Q: What does PET-OMat-S (machine-learned potential) give for ZrNbSi₂ (Pmc2₁, no. 26)?
A: The formation energy is -0.75 eV per atom.

Task: estimate the DFT-PBE result for PtPdMn₄ (R3̄m, no. 166) (remark: not the ground state).
Answer: magnetic moment 2.84 Bohr magnetons per atom

Q: What does DFT-PBEsol give for K₂CuMnF₆ (Fm3̄m, no. 225)?
A: The magnetic moment is 0.40 Bohr magnetons per atom.

Task: estimate the DFT-PBE result for Ag2Cu3InSn2 (Pm).
Answer: density of states N(E) averaged over approximately E_F ± 0.2 eV 0.351 states/eV per atom

Task: estimate the PET-OMAD-S (machine-learned potential) result for Ba2CaWO6 (I4/m) (-3% biaxial strain in the (110) plane).
Answer: volume per atom 14.0 Å^3/atom
In experiments on unstrained Ba2CaWO6 (I4/m), the volume is 14.76 Å³/atom (diffraction).

Q: What does PET-OMat-S (machine-learned potential) give for Ru₉Rh (P6̄m2, no. 187) (-2.4% biaxial strain in the (0001) plane)?
A: The E(ε) − E(0) is 32.92 meV atom⁻¹ and the average in-plane normal stress (+ tensile, − compressive) is -17.24 GPa.

Task: estimate the DFT-r2SCAN result for CaFCl (P63/mmc) (+2% biaxial strain in the (11-20) plane).
Answer: lowest optical phonon frequency at Γ (imaginary shown as negative) 58.59 cm-1, orientationally averaged electronic relative permittivity ε_r,∞ 2.768 and directionally averaged long-wavelength refractive index 1.664
Experimentally, unstrained CaFCl (rorisite, P4/nmm) has a refractive index of 1.668 (at 589 nm, in the basal plane).

Q: What does rigid-ion Morse (force field) give for Li₂Al₂SiGe₃O₁₂ (P1, no. 1) (-1.6% uniaxial strain along [100])?
A: The volume per atom is 10.6 Å^3/atom.

Task: estimate the DFT-PBEsol result for Pb₂GaSbO₆ (P4/mmm, no. 123) (+0.75% uniaxial strain along [110]).
Answer: average transverse strain -0.201 %

Q: What does DFT-PBEsol give for Cd₂Al₃GaS₈ (C2, no. 5)?
A: The volume per atom is 22.1 Å^3/atom.

Task: estimate the DFT-PBE result for a two-dimensional crystal of As₄P₃Br₃ (+2.4% uniaxial strain along a shortest lattice vector, other dimensions held) (remark: doubtful).
Answer: VBM depth below vacuum 5.40 eV

Q: What does DFT-r2SCAN give for Cu₂CdSnO₄ (P3̄m1, no. 164) (at 8 GPa)?
A: The density of states N(E) averaged over approximately E_F ± 0.2 eV is 0.300 states/eV per atom, the spin polarization near the Fermi level is -66.03 % and the largest local spin magnetic moment μ_spin is 0.191 μB.

Task: estimate the DFT-HSE06 result for PbZnSe₂ (P6̄m2, no. 187) (remark: doubtful: the step to a band edge, which was taken from another method's bands, may not hold here).
Answer: calculated energy band gap 0.59 eV

Q: What does GW (G₀W₀@PBE) give for ScNbO₄ (P4̄m2, no. 115) (on the lattice of YNbO4)?
A: The calculated direct gap E_g,dir is 3.040 eV.
In experiments on ScNbO4 (P2/c), the optical gap is 4.8 eV (from a fit with excitons, not a Tauc plot, at room temperature, by diffuse reflectance, on a powder).

Q: What does DFT-PBE give for Sb2AlP3 (P-3m1)?
A: The formation energy is 0.01 eV per atom.

Q: What does PBE+D3 give for Sb2O2BrI (P4mm)?
A: The lowest optical phonon frequency at Γ (imaginary shown as negative) is 23.27 cm-1.

Task: estimate the PBE+D3 result for Ca2SnO4 (Pbam) (-1% uniaxial strain along [001]).
Answer: volume per atom 13.3 Å^3/atom
Measurements on unstrained Ca2SnO4 (Pbam) find a volume of 13.02 Å³/atom (diffraction).

Q: What does DFT-r2SCAN give for VW₂CN₂ (Cm, no. 8) (+3% biaxial strain in the (010) plane, other dimensions held)?
A: The density of states N(E) averaged over approximately E_F ± 0.2 eV is 0.362 states/eV per atom.

Q: What does DFT-PBE give for Sr₂HfZrO₆ (P4/mmm, no. 123) (remark: doubtful: it includes the strain energy of another functional's geometry)?
A: The formation energy is -3.34 eV per atom.

Task: estimate the DFT-PBEsol result for ordered GaP₀.₅Sb₀.₅ (P4̄m2, no. 115).
Answer: volume per atom 24.0 Å^3/atom

Q: What does DFT (LDA) give for thenardite (Na₂SO₄) (Fddd, no. 70) (+1% uniaxial strain along [100])?
A: The E(ε) − E(0) is 0.242 meV atom⁻¹ and the σ (uniaxial, tension positive) is 0.793 GPa.

Task: estimate the DFT-PBEsol result for orthorhombic PbCl₂ (+3.6% biaxial strain in the (010) plane, other dimensions held).
Answer: average nearest-neighbor distance 2.823 Å, shortest Pb–X distance (X in the first shell) 2.788 Å and distance from lead to the furthest atom in its first coordination sphere 3.234 Å

Q: What does GFN1-xTB (tight binding) give for SnSi₅ (I4̄m2, no. 119) (-1.2% uniaxial strain along [100])?
A: The volume per atom is 23.3 Å^3/atom.

Task: estimate the rVV10 result for TiSi2O6 (C222).
Answer: volume per atom 16.0 Å^3/atom

Task: estimate the optB88-vdW result for Ag₂ThN₂ (P3̄, no. 147) (at 6 GPa).
Answer: calculated direct gap E_g,dir 0.653 eV

Q: What does DFT-r2SCAN give for TiMoAl₆ (C2/m, no. 12)?
A: The density of states N(E) averaged over approximately E_F ± 0.2 eV is 0.197 states/eV per atom.

Task: estimate the DFT-PBEsol result for LiBiO₃ (R3̄c, no. 167) (-2% biaxial strain in the (0001) plane) (remark: doubtful).
Answer: hole eff. mass (directional harmonic avg.) 2.936 m_0

Q: What does DFT-PBE give for Pt₂Ni₂Ga₃Al₃ (Pm, no. 6) (remark: without LO-TO splitting)?
A: The highest optical phonon frequency at Γ is 361 cm-1.

Q: What does DFT (LDA) give for TiS₂ (P3̄m1, no. 164) (on the lattice of SnS2)?
A: The calculated energy band gap is 0.17 eV.
In the lab, TiS2 (P-3m1) shows a band gap of 0.3 eV (give or take 0.1, an indirect gap, at an unstated temperature, by angle-resolved photoemission, on a nearly stoichiometric sample).

Task: estimate the DFT-PBE result for Ta₂Nb₂C₂TeS (Pmm2, no. 25).
Answer: density of states N(E) averaged over approximately E_F ± 0.2 eV 0.383 states/eV per atom

Q: What does DFT-PBEsol give for BaCaTi₂O₆ (P4/mmm, no. 123)?
A: The volume per atom is 12.0 Å^3/atom.

Task: estimate the vdW-DF-cx result for a two-dimensional crystal of VPt₂S₆ (on the lattice of VPt2Se6).
Answer: work function Φ 6.04 eV